Compound	Space group	Case	Functional	Remark	Result	measured
tetragonal RbMgH2F	P4/mmm, #123	+2.25% uniaxial strain along [110]	HSE	-	calculated smallest direct gap 4.867 eV; energy relative to the unstrained cell 1.673 meV/atom; uniaxial stress, positive in tension 1.693 GPa	-
tetragonal LaPtAsO	P4/nmm, #129	-	MACE-MPA-0 (machine-learned potential)	without LO-TO splitting	highest zone-center phonon frequency 384 cm-1	-
trigonal TaSi5C4Ge2	P3m1, #156	-	SCAN	doubtful: it includes the strain energy of another functional's geometry	formation energy 0.20 eV/atom	-
rhombohedral Ca2PI	R-3m, #166	-	DFT-LDA	-	bulk modulus 41 GPa	-
hexagonal Ti3Cu4Sn2	P-62m, #189	-	r²SCAN	-	calculated band gap 0.00 eV	-
hexagonal vanadium diboride	-	-	DFT-LDA	-	calculated band gap 0.00 eV	band gap 0 eV (a metal, no gap)
PbSbO2Cl	Cmcm	-	r²SCAN	-	static dielectric constant 27.0	-
tetragonal TaRh	P4/nmm, #129	-	PET-OMat-S (machine-learned potential)	-	elastic constant C44 81.34 GPa; Poisson's ratio (Hill average) 0.373	-
orthorhombic FrAgS	Cmcm, #63	-	PET-MAD-S 1.6+D3(BJ) (machine-learned potential)	without LO-TO splitting	highest zone-center phonon frequency 337 cm-1	-
tetragonal Sc2ZrTiAu8	I4/mmm, #139	-	AM05	-	density of states within about 0.4 eV of the Fermi level 0.453 states/eV per atom; spin polarisation near the Fermi level 10.83 %; largest spin moment on one atom 0.375 μB	-
rhombohedral V2RhC	R-3m, #166	-	r²SCAN	-	resistivity from phonons at 300 K (in the basal plane) 18.98 μΩ cm; resistivity from phonons at 300 K (along c) 74.75 μΩ cm; electron-phonon coupling constant λ 0.660; electrons' mean free path at 300 K 3.458 nm	-
orthorhombic LaVO4 (lanthanum orthovanadate)	Pban, #50	-	GGA-PBEsol	-	volume 13.1 Å³/atom	LaVO4 (P21/c): volume 13.91 Å³/atom (diffraction)
NiSi2P3	Imm2	-	SCAN+rVV10	-	calculated band gap 0.00 eV	-
rhombohedral Ag2ZnIn	R3m, #160	-	GGA-PBEsol	without LO-TO splitting	highest zone-center phonon frequency 183 cm-1	-
Sr3V2O8	R-3m	-1.5% biaxial strain in the (10-10) plane	GGA-PBEsol	-	volume 13.6 Å³/atom	unstrained Sr3V2O8 (R-3m): volume 14.10 Å³/atom (diffraction)
trigonal Rb6OTe2	P-3m1, #164	-	SevenNet-l3i5 (machine-learned potential)	-	elastic constant C44 5.84 GPa; Poisson's ratio (Hill average) 0.311; longitudinal speed of sound in a polycrystal 2.603 km/s; transverse speed of sound in a polycrystal 1.362 km/s; elastic Debye temperature 134.4 K	-